First-principles data

According to optB88-vdW, LiCuIn2Se4 (I-4, No. 82) has a computed smallest direct gap of 0.359 eV. As measured, LiCuIn2Se4 (alloy, I-42d) has a band gap of 1.5 eV.
According to PBEsol, InGaAlN3 (P3m1, No. 156) has a computed smallest direct gap of 0.724 eV.
According to TPSS, Li2ZrSeO6 (R-3, No. 148) (lattice parameters set to Li2ZrTeO6 values) has a computed smallest direct gap of 2.330 eV.
According to HSE06@PBE, orthorhombic BaCl2 (Pnma, No. 62) (biaxially strained by +1.5% in the (100) plane, cell otherwise fixed) has a computed smallest direct gap of 6.433 eV.
According to LDA, cuprite (Cu2O) (uniaxial strain ε = +3% along [111]) has a computed smallest direct gap of 0.643 eV. Experimentally, unstrained Cu2O (Pn-3m) has a band gap of 2.1 eV (298 K).
At the PBE level, PtPdF8 (C2, No. 5) (uniaxial strain ε = -0.5% along [100]) shows a computed smallest direct gap of 0.733 eV.
At the HSE06 level, TiSiC2 (P-4m2, No. 115) shows a computed smallest direct gap of 1.621 eV.
According to AM05, NaIF2 (R-3m) has a computed smallest direct gap of 2.795 eV.